DFT results

When the (111) surface of thenardite (Na2SO4) [Fddd] (ending in Na over O, from the bulk band edges) is calculated with DFT-r2SCAN, the electron affinity is -0.49 eV. We ran r2SCAN with HSE06 band edges on the V$_\text{Na}$ defect in K1 Na1 O5 Sm1 Ta1 [P4/nmm] (in the growth that favours it most) and found that its formation energy with Fermi level in mid gap is 0.58 eV. We ran r2SCAN with HSE06 band edges on the Mg$_\text{i}$ defect in Mg3 Mo1 N4 [Pmn2$_{1}$] (remark: further charges may be stable) and found that its transition level above valence band (+2/+1) is 3.07 eV, its transition level below conduction band (+2/+1) is 1.19 eV, its transition level above valence band (+1/0) is 3.88 eV and its transition level below conduction band (+1/0) is 0.37 eV. Measurements on AlN (P63mc) find a volume of 10.43 Å³/atom (diffraction). When wurtzite AlN [P63mc] is calculated with DFT-r2SCAN, the volume is 10.4 Å³ per atom. When the O$_\text{As}$ defect in As1 Au1 Ge1 [C2] is calculated with r2SCAN with HSE06 band edges, the transition level above valence band (+1/0) is 0.45 eV and the transition level below conduction band (+1/0) is 0.00 eV. We ran r2SCAN with HSE06 band edges on the N$_\text{O}$ defect in melilite-type Ba$_{2}$ZnGe$_{2}$O$_{7}$ (site 2c at 0 0.5 0.84) and found that its transition level above valence band (+3/+2) is 0.17 eV, its transition level below conduction band (+3/+2) is 4.87 eV, its transition level above valence band (0/-1) is 2.20 eV and its transition level below conduction band (0/-1) is 2.84 eV. We ran DFT-r2SCAN on the (10-11) surface of Ba3Ru2IrO9 [R-3m] (ending in half a plane of BaO over Ba) and found that its tensile surface stress averaged over directions is 0.5 N/m. When Cl on C's site next to a vacancy of C in 4H-SiC [P63mc] is calculated with DFT-r2SCAN (remark: Cl_C–v_C(+1) has rearranged away from the named sites), the transition level above valence band (+2/+1) is 0.95 eV.